Formula, Symmetry, Case, Theory, Remark, Result, experiment
Ba₂SrTl₃S₃Cl₃, "Cm, no. 8", -, sX-LDA, -, ΔE_mix vs. R3m SrTlSCl and R3m BaTlSCl -0.659 meV per atom, -
CdPbAs₂, "P-4m2, no. 115", -, PET-OMAD-S (machine-learned potential), -, VRH shear modulus G 17.48 GPa; Hill-averaged Young's modulus 46.64 GPa; elastic stiffness coefficient c11 73.03 GPa; elastic stiffness coefficient c12 29.65 GPa; elastic stiffness coefficient c13 39.40 GPa; elastic stiffness coefficient c33 59.73 GPa, -
cubic perovskite BaNbO3, Pm-3m, -, WC, -, average volume per atom 13.6 Å3/atom, volume 13.18 Å³/atom (diffraction)
Ta₄Nb₄MnFe, "Cmmm, no. 65", "+2.4% uniaxial strain along [010], other dimensions held", r2SCAN, doubtful, strain energy E_s 9.210 meV per atom, -
Mn3Co, Pm-3m, -, PET-OMAD-S (machine-learned potential), -, longitudinal acoustic velocity (polycrystalline average) 7.230 km/s; shear sound speed (polycrystalline) 4.011 km/s; elastic-constant Debye temperature T_D 614.2 K, -
tin monosulfide, "Cmc2₁, no. 36", -3% biaxial strain in the (001) plane, r2SCANh, -, computed min. direct gap 1.867 eV, "unstrained SnS (Pnma): smallest direct gap 1.23 eV (20 K, photoreflectance)"
HgAl₄As₄Se, "R3m, no. 160", -, rSCAN, doubtful: it includes the strain energy of another functional's geometry, heat of formation -0.57 eV atom⁻¹, -
WIr₃O₈, "R-3, no. 148", -, HSE06, -, D(E) averaged from about 0.4 eV below to about 0.4 eV above E_F 0.170 states/eV per atom, -
HfAlC₂, "P4/mmm, no. 123", -, PET-OMat-S (machine-learned potential), -, heat of formation -0.12 eV atom⁻¹, -
SrMgSSe, R3m, -, HSE06, -, computed min. direct gap 3.636 eV, -
Ti4Ga3Si5, Cm, -, PET-OMat-S (machine-learned potential), -, heat of formation -0.48 eV atom⁻¹, -
BiGaO₃, "Cm, no. 8", +1% biaxial strain in the (001) plane, HSE06, -, cell parameter a 5.316 angstrom; cell parameter along the b axis 5.284 angstrom; lattice parameter c 4.757 angstrom; theoretical density 8.136 g cm⁻³; nearest-neighbor distance averaged over all atoms 1.949 angstrom; shortest Ga–X distance (X in the first shell) 1.824 angstrom, -